First-principles data

| crystal | space group | case | measured | functional | remark | computed direct band gap [eV] |
|---|---|---|---|---|---|---|
| orthorhombic Nd2 Te3 | Pnma | - | Nd2 Te3 (Th3P4 type, I-43d): band gap 0.6 eV | SCAN | 4f levels left out | 0.16 |
| monoclinic I5 La1 O16 V1 | P2_1/c | - | - | HSE | - | 3.76 |
| trigonal F6 Rb2 Zr1 | P-3m1 | - | - | RPBE | - | 6.91 |
| wolframite-type MnMoO4 | - | - | - | r2SCANh | - | 2.34 |
| orthorhombic LuFeO3 | Pnma | - | optical gap 2.06 eV (orthorhombic perovskite, powder, direct-transition Tauc fit, UV-vis absorbance) | optB86b-vdW | - | 0.51 |
| monoclinic K1 P3 Si2 | C2/c | on the r2SCAN structure | - | PBE0 | - | 2.46 |
| monoclinic Ag2 Ge1 In2 Se6 | Cc | - | optical gap 1.55 eV (single crystal, 300 K, at fixed absorption level 300 cm-1, optical transmission) | vdW-DF2 | - | 0.18 |
| zincblende ZnSe | F-43m | on the r2SCAN structure | band gap 2.8 eV (0 K) | LC-ωPBE | - | 6.95 |
| monoclinic Li2 Mo1 O6 Te1 | P2_1/c | - | - | HSE06, corrected for spin-orbit coupling | - | 4.35 |
| tetragonal Cl4 O1 W1 | I4 | - | - | HSE06, corrected for spin-orbit coupling | - | 3.09 |
| AgAlTe2 | I-42d | on the r2SCAN+rVV10 structure | band gap 2.2 eV (chalcopyrite) | G0W0 from r2SCAN, plus r2SCAN's shift by spin-orbit coupling | - | 2.16 |
| cubic Cs2KMnF6 | - | - | - | HSE06+D3 | - | 3.69 |
| Tl2Hg3Se4 | C2/c | on the r2SCAN+rVV10 structure | optical gap 1.57 eV (at an unstated temperature) | DD-r2SCANH with spin-orbit coupling | - | 1.91 |
| monoclinic K1 Sb1 | P2_1/c | - | band gap 0.9 eV | DFT-LDA | - | 0.74 |
| BaMn2Sb2 | I4/mmm | - | band gap 0.41 eV (tetragonal ThCr2Si2-type, four-probe electrical resistivity) | r²SCAN | - | 0.79 |
| Ruddlesden-Popper Ba3Zr2S7 | P4_2/mnm | on the r2SCAN+rVV10 structure | band gap 1.28 eV (single crystal, 295 K, photoluminescence peak) | G0W0 from r2SCAN, plus r2SCAN's shift by spin-orbit coupling | - | 1.97 |